Simulation summary

According to PET-OMat-S (machine-learned potential), a neutral Zr-on-Co antisite (site 4 of 4) in Zr3NbCo8 [Cm] (36-atom cell, from the pure elements) has a ΔEf of 1.12 eV.
At the r²SCAN level, neutral interstitial Pt in triclinic SrPt₄ZnSb [P-1, No. 2] (42-atom cell) shows a displacement d_max of the most displaced host atom of 1.277 Å.
According to GGA-PBEsol, neutral Cu on the As site (next to 3 Ni) in hexagonal Sr₂NiCuAs₂ [P-6m2, No. 187] (24-atom cell) (remark: doubtful) has a density of electronic states g(E) within roughly 0.4 eV on either side of the Fermi level of 0.426 states/eV per atom.
According to GGA-PBEsol, the (001) face of orthorhombic V₂Ru [Cmcm, No. 63] (4.2 Å film) has an electron work function of 4.56 eV.
According to r2SCANh, tetragonal MgCd₄O₅ [I-4, No. 82] has a theoretical largest energy gap near the Fermi level of 1.394 eV and a theoretical ε(lowest unoccupied) − ε(highest occupied) of 1.394 eV.
According to HSE, the (010) face of orthorhombic InGa₂P₂Sb [Imm2, No. 44] (8.2 Å film) has a theoretical bandgap of 0.85 eV.
At the MN12-SX level, monoclinic Pb₃Hg₃SeS₅ [Cm, No. 8] shows a theoretical bandgap of 1.60 eV.
At the PBE0 level, a neutral Co-site vacancy in monoclinic NaLaCoWO₆ [P2₁/m, No. 11] (40-atom cell) (remark: doubtful) shows a theoretical largest energy gap near the Fermi level of 1.037 eV.
At the r²SCAN level, Mg on the Al site (next to 2 P and 2 Sb) in triclinic Ga₆Al₂P₇Sb [P1, No. 1] (1 in 4) (remark: doubtful) shows a theoretical largest energy gap near the Fermi level of 0.502 eV.
At the r²SCAN level, the (010) face of orthorhombic IrNi₅ [Amm2, No. 38] (3.8 Å film) shows a density of electronic states g(E) within roughly 0.2 eV on either side of the Fermi level of 0.971 states/eV per atom, a spin polarization near EF of -63.31 % and a highest spin moment of any atom of 1.300 μB.
According to HSE06+D3(BJ), vanadium on the S site in rhombohedral GaS [R-3m, No. 166] (12.5% V) (remark: doubtful: the moment doesn't fit the electron count, so bands are partly filled on this k-mesh) has a theoretical largest energy gap near the Fermi level of 0.264 eV, a theoretical ε(lowest unoccupied) − ε(highest occupied) of 0.000 eV, a net spin magnetisation per cell of 2.778 μB and a highest spin moment of any atom of 2.533 μB. Experimentally, GaS (3-layer polytype, R-3m) has a band gap of 2.55 eV (film, room-temperature photoluminescence).
At the PET-OMat-S (machine-learned potential) level, a neutral Ti-site vacancy in trigonal ZnTiF₆ [P-31c, No. 163] (48-atom cell, from the pure elements) shows a ΔEf of 19.89 eV.
According to HSE, the (10-10) surface of CsH [P63/mmc] (18.6 Å film) has a surface formation energy of 0.16 J m⁻².
According to r²SCAN, the (11-20) face of trigonal Ru₅RhPt₂ [P3m1, No. 156] (5.4 Å film) has an electron work function of 4.73 eV.
According to MS1, the (010) face of monoclinic B₃PAsSb [Cm, No. 8] (6.8 Å film) has an ionization potential (IP) of 5.63 eV.
At the DD-RSH-CAM level, orthorhombic Ag₃PSe₄ [Pmn2₁, No. 31] shows a theoretical largest energy gap near the Fermi level of 1.611 eV and a theoretical ε(lowest unoccupied) − ε(highest occupied) of 1.611 eV.
According to HSE, Au substituting for Mn (site 2 of 3) in Mn3WO6 [R3] (1 in 12) (remark: doubtful) has a theoretical largest energy gap near the Fermi level of 1.959 eV.
According to MGGAC, the (110) face of Heusler MgPd₂Sb (4.6 Å film) has a density of electronic states g(E) within roughly 0.2 eV on either side of the Fermi level of 0.423 states/eV per atom.
According to PBEsol+DMFT, tetragonal CaCo₂Si₂ [I4/mmm, No. 139] has a maximum PM-phase persistent d-shell moment of 0.079 μB, a largest instantaneous d-shell moment m_inst of 1.347 μB and a quasiparticle mass enhancement 1/Z of 1.206.
According to TASK, the (110) face of tetragonal Ba₂SeTe [P4/mmm, No. 123] (13.5 Å film) has an ionization potential (IP) of 4.42 eV.
At the r2SCAN+rVV10 level, the (100) surface of orthorhombic LuFeO3 [Pnma] (5.5 Å film) shows an ionization potential (IP) of 4.73 eV.
According to r²SCAN, rhombohedral La₂FePdO₆ [R-3, No. 148] (remark: not the ground state) has a density of electronic states g(E) within roughly 0.4 eV on either side of the Fermi level of 0.181 states/eV per atom, a spin polarization near EF of -96.56 % and a highest spin moment of any atom of 3.721 μB.
According to SevenNet-l3i5 (machine-learned potential), a neutral Cd-site vacancy (site 6 of 6) in trigonal Cd₆S₂SeTe₃ [P3m1, No. 156] (36-atom cell, from the pure elements) has a ΔEf of 2.00 eV.
According to DFT-LDA, the (110) face of orthorhombic MgCdSSe [Pmn2₁, No. 31] (10.8 Å film) has an ionization potential (IP) of 6.24 eV.